Simulation summary

Q: What does r2SCAN give for the Fe-Ir compound Fe₅Ir [P-3m1, No. 164]?
A: The bulk modulus is 202 GPa.

Task: estimate the r2SCAN+rVV10 result for C1 Er2 Te1 [R-3m, No. 166].
Answer: bulk modulus 100 GPa

Q: What does r2SCAN give for GeS2 [Fdd2]?
A: The bulk modulus is 13 GPa.
In experiments on GeS2 (amorphous), the bulk modulus is 13.5 GPa.

Q: What does r2SCAN give for the tantalum cobalt silicide Ta₂Co₃Si [P6₃/mmc, No. 194]?
A: The bulk modulus is 266 GPa.

Task: estimate the r2SCAN result for the calcium phosphide CaP₂ [I4₁22, No. 98].
Answer: bulk modulus 37 GPa

Q: What does r2SCAN give for Y4TlS2 [Cmcm]?
A: The bulk modulus is 77 GPa.

Task: estimate the r2SCAN result for the Ta-Mn-Pd compound TaMn₂Pd₉ [P4/mmm, No. 123].
Answer: bulk modulus 176 GPa

Task: estimate the r2SCAN result for TiVC2 [C2/m].
Answer: bulk modulus 291 GPa

Q: What does r2SCAN give for the strontium arsenide Sr₃As₄ [Fdd2, No. 43]?
A: The bulk modulus is 41 GPa.

Task: estimate the r2SCAN+rVV10 result for Aurivillius-phase Bi₂W₂O₉ [Pbcn, No. 60].
Answer: bulk modulus 78 GPa

Task: estimate the r2SCAN result for spherocobaltite (cobaltous carbonate).
Answer: bulk modulus 136 GPa
Experimentally, it has a bulk modulus of 125 GPa (calcite structure, powder, 300 K, high-pressure energy-dispersive XRD).

Q: What does r2SCAN give for the Sc-Pd-Zn compound Sc₄PdZn₃ [Im-3m, No. 229]?
A: The bulk modulus is 92 GPa.